Q: What does SevenNet-l3i5 (machine-learned potential) give for antifluorite dilithium oxide (+1.2% equibiaxial strain in (001))?
A: The volume is 8.6 Å3/atom.
Experimentally, unstrained Li2O (Fm-3m) has a volume of 8.22 Å³/atom (diffraction).

Q: What does DFT-LDA give for Al2NP in R3m (-0.75% uniaxial strain along [0001])?
A: The volume is 14.6 Å3/atom.

Task: estimate the r2SCAN meta-GGA result for Ti$_{2}$SrCaO$_{6}$ in Pmm2 (+2.25% [100] uniaxial strain).
Answer: volume 11.9 Å3/atom

Task: estimate the PET-MAD-S 1.6+D3(BJ) (machine-learned potential) result for WMoS$_{4}$ in P$\bar{6}$m2 (-1% equibiaxial strain in (0001)).
Answer: volume 17.6 Å3/atom

Q: What does vdW-DF-cx give for Bi$_{2}$Cu$_{3}$Ag$_{3}$ in Pmm2?
A: The volume is 18.1 Å3/atom.

Task: estimate the r2SCAN meta-GGA result for Ni$_{4}$Pt$_{3}$Ge$_{3}$Si in P3m1 (+1.6% equibiaxial strain in (0001)).
Answer: volume 14.3 Å3/atom

Task: estimate the PET-OMAD-S (machine-learned potential) result for In$_{3}$Sc$_{2}$YN$_{6}$ in C2/m.
Answer: volume 12.4 Å3/atom

Task: estimate the DFT (PBEsol) result for fcc elemental ruthenium.
Answer: volume 13.4 Å3/atom
When Ru (P63/mmc) is measured, the volume is 13.55 Å³/atom (diffraction).

Q: What does SevenNet-0 (machine-learned potential) give for AlLaMgO$_{4}$ in I4mm?
A: The volume is 12.5 Å3/atom.

Task: estimate the EAM (force field) result for Co$_{9}$Ta$_{2}$Ti in P4/mmm (external pressure of 2.5 GPa).
Answer: volume 12.3 Å3/atom

Task: estimate the r2SCAN meta-GGA result for TiNiGe2Si2 in C2 (at 10 GPa).
Answer: volume 13.3 Å3/atom

Task: estimate the MACE-MPA-0 (machine-learned potential) result for Ga$_{6}$PNAs$_{3}$Sb in Cm (+0.5% equibiaxial strain in (010)).
Answer: volume 21.9 Å3/atom